At the PBE+D4 level, InGaN2 (space group P3m1) shows a volume of 14 Å³ per atom.
At the PBE level, Sr2RhO2S2 (space group Imm2) (-0.75% uniaxial strain along [001]) shows a volume of 19 Å³ per atom.
At the PET-OMat-S (machine-learned potential) level, tetragonal Cu2S (+0.5% uniaxial strain along [110]) shows a volume of 15 Å³ per atom. In experiments on unstrained Cu2S (P43212), the volume is 15.02 Å³/atom (diffraction).
According to PBE, NaMnF4 (space group P21/c) (spins ferromagnetic) has a volume of 14 Å³ per atom. When NaMnF4 (P21/c) is measured, the volume is 12.78 Å³/atom (diffraction).
According to PW91, Au5Bi (space group R32) has a volume of 20 Å³ per atom.
According to PBE, Bi5SbAs6 (space group Cm) has a volume of 29 Å³ per atom.
According to PBEsol, In3As2Sb (space group Cm) has a volume of 30 Å³ per atom.
According to LDA, Ba2YTaO6 (space group Fm-3m) (at 2.5 GPa) has a volume of 14 Å³ per atom.
At the LDA level, BaSrZr2O6 (space group Fm-3m) shows a volume of 14 Å³ per atom.
According to SevenNet-l3i5 (machine-learned potential), Fe2O3 (space group R-3c) (remark: not the ground state) has a volume of 11 Å³ per atom. In experiments on Fe2O3 (C2/c), the volume is 10.07 Å³/atom (293 K, diffraction).
At the CHGNet 0.3.0 (machine-learned potential) level, HgZnTe2 (space group R-3m) shows a volume of 27 Å³ per atom.
According to PBE+D3(BJ), PbPtS4 (space group P-3m1) has a volume of 20 Å³ per atom.
At the r2SCAN level, In2O (space group Pn-3m) shows a volume of 21 Å³ per atom.
At the PBEsol level, MnFePd3Co3 (space group P2/m) (+1.5% biaxial strain in the (010) plane) shows a volume of 13 Å³ per atom.
At the PET-OMat-S (machine-learned potential) level, Ta2NbSi6 (space group C222) (+0.8% biaxial strain in the (100) plane) shows a volume of 15 Å³ per atom.
According to GFN1-xTB (tight binding), SnSi7 (space group P3m1) has a volume of 23 Å³ per atom.
At the PBEsol level, RuCo3Si4 (space group R3) (+4.5% biaxial strain in the (10-10) plane) shows a volume of 12 Å³ per atom.
At the PBE level, CuAu-ordered InGaSb2 (space group P-4m2) (-4.5% biaxial strain in the (110) plane) shows a volume of 32 Å³ per atom.
At the SevenNet-0 (machine-learned potential) level, CaMg2Bi2 (space group P-3m1) (-1.5% uniaxial strain along [11-20]) shows a volume of 31 Å³ per atom. Experimentally, unstrained CaMg2Bi2 (P-3m1) has a volume of 29.57 Å³/atom (173 K, diffraction).
At the PET-MAD-S 1.6 (machine-learned potential) level, CuInSe2 (space group P3m1) shows a volume of 25 Å³ per atom. Experiment gives CuInSe2 (I-42d) a volume of 24.24 Å³/atom (diffraction).
At the EAM (force field) level, bcc Pd shows a volume of 15 Å³ per atom. As measured, Pd (Fm-3m) has a volume of 14.71 Å³/atom (diffraction).
According to PBEsol, Ag3Cu3Sn2 (space group Pmm2) has a volume of 16 Å³ per atom.
According to PBE, rhombohedral LaFeO3 (space group R-3c) (-1.5% biaxial strain in the (0001) plane) has a volume of 12 Å³ per atom. Experimentally, unstrained LaFeO3 (Pnma) has a volume of 12.11 Å³/atom (diffraction).
At the PBEsol level, Ga3B2N5 (space group I-4m2) shows a volume of 9 Å³ per atom.
At the PBE level, InGaAsSb (space group P3m1) (-0.5% biaxial strain in the (0001) plane) shows a volume of 30 Å³ per atom.
At the PET-OMAD-S (machine-learned potential) level, Ti4Al2CN (space group P-3m1) shows a volume of 13 Å³ per atom.
According to r2SCAN, TiO2 (space group P3221) (+2.4% biaxial strain in the (0001) plane) has a volume of 20 Å³ per atom. Experiment gives unstrained TiO2 (P42/mnm) a volume of 10.38 Å³/atom (diffraction).
According to PBEsol, Lu4PdGe8 (space group Pmm2) has a volume of 19 Å³ per atom.
According to rev-vdW-DF2, Pb2MgS2Se (space group P-3m1) (+1% biaxial strain in the (0001) plane) has a volume of 25 Å³ per atom.
According to r2SCAN, NbHf3O8 (space group P2/m) (+2% uniaxial strain along [010]) has a volume of 12 Å³ per atom.
At the PET-OMat-S (machine-learned potential) level, Mn3RhN (space group Pm-3m) shows a volume of 12 Å³ per atom.
According to GFN1-xTB (tight binding), Al3PAs2 (space group Cm) has a volume of 21 Å³ per atom.